Crystal	Symmetry	Case	Method	Result	measured
tin dioxide (SnO₂)	I4̄2d	-	the RPA on formation and cohesion (on r2SCAN's orbitals)	E_coh (RPA) 4.20 eV per atom	SnO2 (tetragonal, P42/mnm): cohesive energy 4.7372 eV per atom (0 K)
CsLiZnO2	C2/c	-	AFQMC on cohesion (against r2SCAN)	cohesive energy correction ΔE_coh from AFQMC 0.02 eV per atom	-
Zr4NbTe4	I4/m	(110) surface	r2SCAN+rVV10	surface formation energy 0.6 J/m^2	-
Li₂PbGeS₄	I4̄2m	-	derived from r2SCAN and from the RPA on formation and cohesion (on r2SCAN's orbitals)	shift in formation energy E_f on going from DFT to RPA -0.02 eV per atom	-
Gd₃(BO₃)S₃	P1̄	-	r²SCAN	atomic volume 17 Å³ per atom	volume 16.86 Å³/atom (293 K, diffraction)
CrB-type ScGa(010)	-	-	r²SCAN	surface formation energy 1.0 J/m^2	-
Zn₄BeS₅	I4̄	-	r²SCAN	net magnetization 0.0 Bohr magnetons per atom	-
BeB12C2	R-3m	-	r²SCAN	atomic volume 7 Å³ per atom	-